sylvanite (AgAuTe4) by PBE0 => volume 29.7 Å³/atom; vs experimental value: volume 27.81 Å³/atom (diffraction)
Zn3As2 (zinc arsenide) (space group P42/nmc) by optB86b-vdW => volume 20.5 Å³/atom; vs experimental value: volume 20.33 Å³/atom (diffraction)
FeB-type TiSi (space group Pnma) by vdW-DF3-opt2 => volume 14.7 Å³/atom
Sr(NO3)2 (space group Pa-3) by r²SCAN0 => volume 12.9 Å³/atom; vs experimental value: volume 13.09 Å³/atom (diffraction)
jamesonite Pb4FeSb6S14 by RPBE (remark: it relaxed far from the starting structure) => volume 29.8 Å³/atom; vs experimental value: volume 24.27 Å³/atom (296 K, diffraction)
MoF5 (molybdenum fluoride) (space group C2/m) by r²SCAN0 => volume 14.8 Å³/atom; vs experimental value: volume 14.65 Å³/atom (diffraction)
β-KBH4 by GGA-PBEsol => volume 11.7 Å³/atom; vs experimental value: volume 12.01 Å³/atom (diffraction)
K3Ta2AsS11 (space group Cc) by rev-vdW-DF2 => volume 24.4 Å³/atom; vs experimental value: volume 24.22 Å³/atom (100 K, diffraction)